Calculated properties

germanium dioxide in P6_322, hexagonal was studied in PBE, where its calculated band gap Eg equals 3.3 eV. Experiment gives GeO2 (rutile, P42/mnm) a band gap of 4.68 eV.

Li2Zn in P6/mmm, hexagonal was studied in r2SCAN, where its calculated band gap Eg equals 0.0 eV.

In2AlP2As in Imm2 was studied in HSE06@PBE, where its calculated direct band gap equals 1.819 eV.

Within r2SCAN+SOC, CuPb3Zr5 in P6_3/mcm, hexagonal is found to have a calculated band gap Eg of 0.0 eV.

Within vdW-DF2, OsPTi in P-62m, hexagonal (biaxial ε∥ = -3%, (10-10) plane) is found to have an elastic strain energy of 29.93 meV atom⁻¹ and a mean in-plane stress σ∥ (positive = tensile) of -11.24 GPa.

Within PBEsol, NiSi2Ti in P4/mmm, tetragonal (biaxial ε∥ = +1%, (001) plane) is found to have a strain perpendicular to the (001) plane of -0.856 %.

O6SeW in P4mm, tetragonal was studied in PET-OMAD-S (machine-learned potential), where its arithmetic mean of the Voigt and Reuss shear moduli equals 66.32 GPa, its VRH-averaged elastic modulus E equals 163.6 GPa, its C11 equals 329.7 GPa, its C12 equals 134.8 GPa, its C13 equals 62.63 GPa and its C33 equals 65.98 GPa.

Within HSE06, a 2D sheet of SeTeW is found to have a calculated direct band gap of 2.020 eV.

Within PBE, cadmium sulfide in P6_3mc, hexagonal is found to have a formation enthalpy of -0.6 eV/atom. Experiment gives CdS (hexagonal, P63mc) a formation enthalpy of -161.9 kJ/mol.

Within PBEsol, θ-Al2O3 in C2/m (at 5 GPa) is found to have an a of 11.71 Å, a length of lattice vector b of 2.908 Å, a lattice parameter c of 5.624 Å, a mass density of 3.645 g/cc, an average nearest-neighbor distance ⟨dNN⟩ of 1.787 Å and a smallest first-neighbour distance of oxygen of 1.760 Å. Experimentally, Al2O3 (C2/m) has a = 11.795, b = 2.91, c = 5.621 Å (powder, diffraction structure refinement, on the paper's own axes). Experimentally, Al2O3 (θ, C2/m) at ambient pressure has a density of 3.69 g/cm³.

Within PET-OMat-S (machine-learned potential), Co11Rh in Pmm2, orthorhombic (pressurized to 10 GPa) is found to have an average volume per atom of 10 Å3/atom.

A sheet of SnSSe was studied in PBEsol (remark: without LO-TO splitting), where its top zone-centre optical mode equals 327 cm⁻¹.